Simulation summary

At the WC level, TaNbAsP (space group Imm2) shows a mean Fermi velocity of 3.383 10⁵ m/s.
Experiment gives MnTe (P63/mmc) an ordered moment of 4.62 μB (for Mn, at 2 K, by neutron diffraction, on a single crystal). At the AM05 level, MnTe (space group P63/mmc) shows a mean Fermi velocity of 3.369 10⁵ m/s and a largest spin moment on one atom of 3.789 μB.
At the rev-vdW-DF2 level, NiAl3 (space group R-3m) (+1.5% equibiaxial strain in (0001)) (remark: doubtful) shows a mean Fermi velocity of 6.214 10⁵ m/s.
Experimentally, CdSe (P63mc) has a shear modulus of 15.3 GPa and a Young's modulus of 42 GPa. At the PBEsol level, CdSe (space group Fm-3m) shows a mean Fermi velocity of 4.374 10⁵ m/s, a shear modulus (Hill average) of 30.51 GPa, a Young's modulus (Hill average) of 80.20 GPa and an energy relative to the wurtzite structure of 92.42 meV/atom.